Calculated properties

We ran MACE-MPA-0 (machine-learned potential) on Au$_4$MnGa intermetallic (space group Cmmm) and found that its V/N is 17.3 Å³/atom.
When Mn$_2$ClI$_5$ (space group Amm2) is calculated with DFT (LDA), the magnetization M is 0.99 Bohr magnetons per atom.
We ran hybrid DFT (HSE06) on PbCO3 (space group Pmmn) (remark: doubtful) and found that its electron effective mass m* is 2.74 m_e.
When Cd$_5$BeS$_3$Se$_3$ (space group P3m1) is calculated with PET-MAD-S 1.6 (machine-learned potential), the formation energy per atom is -0.79 eV per atom.
When LuNiGa5 (space group P4/mmm) is calculated with SevenNet-0 (machine-learned potential), the B$_0$ is 72 GPa.
When niobium selenide (NbSe) (space group P4/nmm) is calculated with LAK, the V/N is 21.9 Å³/atom.
We ran hybrid DFT (HSE06) on InAl$_5$As$_3$P$_3$ (space group P3m1) (under uniaxial strain of -2.25% in the [11$\bar{2}$0] direction) and found that its calculated E$_g$ (direct) is 1.907 eV, its hole effective mass m$_h$* harmonically averaged over directions is 0.310 m_e, its strain energy per atom is 4.359 meV per atom and its σ (uniaxial, tension positive) is -2.774 GPa.
We ran hybrid DFT (HSE06) on CaGa2Se2Te2 (space group Cccm) (+1.2% biaxial strain in the (001) plane) and found that its calculated E$_g$ (direct) is 1.880 eV, its hole effective mass m$_h$* harmonically averaged over directions is 0.537 m_e, its strain energy per atom is 2.026 meV per atom and its mean in-plane stress σ$_∥$ (positive = tensile) is 0.919 GPa.
We ran revTPSS on LiHfRhPb intermetallic (space group F$\bar{4}$3m) and found that its hole effective mass m$_h$* harmonically averaged over directions is 0.573 m_e.
We ran DFT (r2SCAN) on B1 YSe (under uniaxial strain of +1.6% in the [001] direction) and found that its density is 5.762 g/cc, its mean NN distance is 2.875 Å, its minimum first-shell distance around Y is 2.875 Å, its distance from Y to its farthest first-shell neighbor is 2.926 Å and its avg. transverse strain ε$_T$ is -0.171 %.
When strontium copper oxide (SrCu$_2$O$_2$) (space group I4$_1$/amd) ((100) biaxial strain, ε = +1.5%) is calculated with DFT (r2SCAN), the V/N is 14.9 Å³/atom.
When Sr$_2$Ge$_3$O$_8$ (space group C2/m) is calculated with B3LYP, the calculated bandgap is 4.95 eV.
We ran DFT (PBEsol) on UPdSn intermetallic (space group P6$_3$/mmc) and found that its V/N is 19.8 Å³/atom.
When Li2HgGeS2Se2 (space group Fmm2) (+2% biaxial strain in the (001) plane) is calculated with GLLB-SC, the electron effective mass m* is 0.20 m_e.
We ran PET-MAD-S 1.6 (machine-learned potential) on Hg$_2$Mg$_3$S$_4$Se (space group I$\bar{4}$m2) and found that its V/N is 24.7 Å³/atom.
When ZrSnPt2Se8 (space group P1) (+2% biaxial strain in the (001) plane) is calculated with r2SCAN+rVV10, the calculated bandgap is 0.72 eV.
When CH3GeNO (space group Pnma) is calculated with r2SCAN+D3(BJ), the hole effective mass m$_h$* harmonically averaged over directions is 2.613 m_e.
We ran MACE-MPA-0 (machine-learned potential) on Mg3SSeTe (space group Imm2) and found that its B$_0$ is 47 GPa.
We ran DFT (r2SCAN) on TaNb$_3$Fe$_8$ intermetallic (space group R3m) (FM state) and found that its formation energy per atom is -0.04 eV per atom.
When As$_4$Te$_3$S$_3$ (space group Cm) ((001) biaxial strain, ε = +2.4%) is calculated with MACE-MPA-0+D3(BJ) (machine-learned potential), the strain energy per atom is 4.338 meV per atom and the mean in-plane stress σ$_∥$ (positive = tensile) is 1.094 GPa.
When C$_4$H$_{10}$Br$_2$CuN$_{10}$ (space group P$\bar{1}$) (under 4 GPa) is calculated with HSE06+D3(BJ), the V/N is 9.2 Å³/atom. Experiment gives C4H10Br2CuN10 (P-1) at ambient pressure a volume of 11.06 Å³/atom (295 K, diffraction).
When Zr$_3$Ga$_3$Al$_2$ intermetallic (space group Pmmm) is calculated with hybrid DFT (HSE06), the average DOS within approximately ±0.2 eV of the Fermi level is 0.381 states/eV per atom.
When C$_{11}$H$_{15}$AuCl$_2$N$_2$O$_2$ (space group P1) is calculated with HSE06+D3(BJ) (remark: doubtful: it includes the strain energy of another functional's geometry), the formation energy per atom is -0.23 eV per atom.
When rubidium potassium cadmium oxide (RbKCdO$_2$) (space group I4mm) is calculated with mBEEF (remark: doubtful), the hole effective mass m$_h$* harmonically averaged over directions is 2.541 m_e.